First-principles data

Q: What does MACE-MPA-0 (machine-learned potential) give for LiBSe2 (P3m1) (-1.5% biaxial strain in the (0001) plane)?
A: The E_strained − E_unstrained is 2.594 meV atom⁻¹ and the half-trace of the in-plane stress tensor (compression negative) is -1.532 GPa.

Q: What does r2SCAN+D3(BJ) give for Hg2O3Te (Pma2, orthorhombic)?
A: The CBM effective mass is 0.65 m_e.

Task: estimate the HSE06@PBE result for Al4GaInN6 (Cm, monoclinic) ((100) biaxial strain, ε_∥ = +1.6%, ε_⊥ = 0).
Answer: calculated energy gap 3.5 eV

Task: estimate the DFT (PBE) result for BaSr2MgGe2O8 (P-3m1) (-4.5% biaxial strain in the (0001) plane, other dimensions held) (remark: doubtful).
Answer: hole effective mass m_h* harmonically averaged over directions 1.446 m_e and E_strained − E_unstrained 42.13 meV atom⁻¹

Task: estimate the DFT (PBEsol) result for BiTl (Pm-3m, cubic) (pressurized to 1.5 GPa).
Answer: cell volume per atom 28 A^3/atom

Task: estimate the DFT (PBEsol) result for CaSn3Se2S2 (P4/mmm).
Answer: formation energy from the elements -0.9 eV atom⁻¹

Task: estimate the HSE06@PBE result for alpha-GaO4P (P3121, trigonal) (+1% biaxial strain parallel to (0001)).
Answer: calculated lowest direct band-gap energy E_dir 6.410 eV
In the lab, unstrained GaO4P (P3121) shows a band gap of 7.1 eV.

Q: What does rVV10 give for SbBN2 (C2/m)?
A: The cell volume per atom is 14 A^3/atom.

Task: estimate the vdW-DF-C09 result for WMo3S8 (Imm2) (+2% biaxial strain in the (010) plane, other dimensions held).
Answer: hole effective mass m_h* harmonically averaged over directions 0.634 m_e

Q: What does DFT (PBE) give for Cu5La2Ni5 (Amm2, orthorhombic) (-4.5% biaxial strain parallel to (001))?
A: The unit cell dimension a is 7.759 Å, the b-axis lattice constant is 4.854 Å, the c-axis lattice parameter is 9.196 Å, the crystal density is 8.524 g cm⁻³, the mean nearest-neighbor separation is 2.495 Å and the minimum first-shell distance around Ni is 2.425 Å.

Task: estimate the r2SCAN0 result for MnSbSe2I (C2/m) (spins ferromagnetic).
Answer: calculated energy gap 2.4 eV

Q: What does DFT (PBEsol) give for LaSe (Fm-3m, cubic) (keeping the LaS lattice) (remark: without LO-TO splitting)?
A: The ω_max(Γ) is 225 1/cm.